{"formula": "γ-CuBr", "sg": "F-43m", "case": "+2% uniaxial strain along [111]", "xc": "HSE06", "theoretical minimum direct energy gap [eV]": 1.638, "lab value": "unstrained CuBr (zinc blende, F-43m): band gap 3.05 eV (298 K)"}
{"formula": "tetragonal Al3 W1", "sg": "I4/mmm, no. 139", "xc": "SevenNet-0 (machine-learned potential)", "remark": "without LO-TO splitting", "highest optical phonon frequency at Γ [cm-1]": 249}
{"formula": "SiSe2", "sg": "I-42d", "xc": "PBE", "theoretical minimum direct energy gap [eV]": 2.495}
{"formula": "cubic As2 C6 Mn21", "sg": "Fm-3m, no. 225", "xc": "PBE", "largest local spin magnetic moment μ_spin [Bohr magnetons]": 1.390}
{"formula": "NiBi2PbO6", "sg": "R3", "xc": "r²SCAN", "largest local spin magnetic moment μ_spin [Bohr magnetons]": 1.626}
{"formula": "Heusler LiAg2Sn", "xc": "PBE+D3(BJ)", "density of states within about 0.2 eV of the Fermi energy [states/eV per atom]": 0.223, "mean Fermi speed [10⁵ m/s]": 12.46}
{"formula": "rhombohedral K1 Li1 Nb1 O6 Ta1", "sg": "R3, no. 146", "xc": "PBE", "E_form [eV/atom]": -2.6}
{"formula": "rhombohedral Ag2 Al1 Cu2", "sg": "R3m, no. 160", "case": "+3.6% uniaxial strain along [0001]", "xc": "PBE", "mean atomic volume [A^3/atom]": 15}
{"formula": "hexagonal Ba2 Se3 Te3 Ti2", "sg": "P-6m2, no. 187", "case": "at 2 GPa", "xc": "PBE", "a-axis lattice constant [Å]": 7.282, "lattice constant c [Å]": 6.169, "density [g/cm³]": 5.805, "mean nearest-neighbor separation [Å]": 2.837, "mean distance d_avg of the 7 nearest atoms from the Ti site [Å]": 2.691}
{"formula": "trigonal C5 Si3 Ti2", "sg": "P3m1, no. 156", "case": "+0.5% uniaxial strain along [0001]", "xc": "PBEsol", "remark": "doubtful", "one-third of the trace of the high-frequency dielectric tensor": 11.82, "direction-averaged n(0)": 3.438}
{"formula": "MoSSe", "sg": "P-3m1", "case": "+1.5% uniaxial strain along [0001]", "xc": "PBE0", "theoretical minimum direct energy gap [eV]": 2.915}
{"formula": "elpasolite (K2NaAlF6)", "case": "+1.5% biaxial strain in the (111) plane, other dimensions held", "xc": "PBE", "static dielectric constant κ": 8}
{"formula": "orthorhombic C2 N3 Nb2 Ti3", "sg": "Imm2, no. 44", "xc": "r²SCAN", "density of states within about 0.2 eV of the Fermi energy [states/eV per atom]": 0.396}
{"formula": "cubic Cs2NaFeF6", "sg": "Fm-3m", "xc": "PBE", "magnetization M [Bohr magnetons per atom]": 0.5}
{"formula": "monoclinic O2 Si1", "sg": "C2, no. 5", "xc": "BKS (force field)", "mean atomic volume [A^3/atom]": 18, "lab value": "O2 Si1 (P3221): volume 12.56 Å³/atom (diffraction)"}
{"formula": "InGaNAs", "sg": "Pm", "case": "-1% uniaxial strain along [010]", "xc": "PBEsol", "a-axis lattice constant [Å]": 6.084, "b lattice parameter [Å]": 3.624, "lattice constant c [Å]": 6.700, "density [g/cm³]": 6.149, "mean nearest-neighbor separation [Å]": 2.143, "d_min(Ga–first shell) [Å]": 1.980}
{"formula": "Sb2 Se1 Te2", "case": "2D slab", "xc": "PBEsol", "VBM depth below vacuum [eV]": 5.0}
{"formula": "trigonal Al1 Ga1 N1 P1", "sg": "P3m1, no. 156", "case": "-1.2% uniaxial strain along [11-20]", "xc": "PET-OMat-S (machine-learned potential)", "remark": "without LO-TO splitting", "highest optical phonon frequency at Γ [cm-1]": 646}
{"formula": "monoclinic As1 B2 N1", "sg": "C2/m, no. 12", "case": "-2% biaxial strain in the (001) plane", "xc": "r²SCAN", "remark": "doubtful", "density of states within about 0.2 eV of the Fermi energy [states/eV per atom]": 0.110}
{"formula": "tetragonal BiOCl", "sg": "P4/nmm, no. 129", "xc": "PBE+D3(BJ)", "remark": "without LO-TO splitting", "highest optical phonon frequency at Γ [cm-1]": 466}
{"formula": "hexagonal GeO2", "xc": "PET-OMAD-S (machine-learned potential)", "mean atomic volume [A^3/atom]": 14, "lab value": "volume 13.53 Å³/atom (diffraction)"}
{"formula": "orthorhombic Cd1 Se4 Zn3", "sg": "Amm2, no. 38", "xc": "PBE", "hole eff. mass (directional harmonic avg.) [m_0]": 0.204}
{"formula": "CrTaS4", "sg": "P-6m2", "case": "at 2 GPa", "xc": "rSCAN", "density of states within about 0.2 eV of the Fermi energy [states/eV per atom]": 0.403}
{"formula": "Hf1 S8 Sn3", "case": "2D slab, +2% biaxial strain in its plane", "xc": "HSE06@PBE", "theoretical Eg [eV]": 1.8}